DFT results

PBE run on hexagonal CdS, at 2 GPa (remark: doubtful) finished: total (electronic + ionic) dielectric constant = 10; vs lab value: CdS (P63mc) at ambient pressure: static permittivity = 9.3
r²SCAN run on SnHf3O8 in P-43m, cubic finished: total (electronic + ionic) dielectric constant = 35; vs lab value: SnHf3O8 (alloy, Pbcn): static permittivity = 13 (dielectric measurement)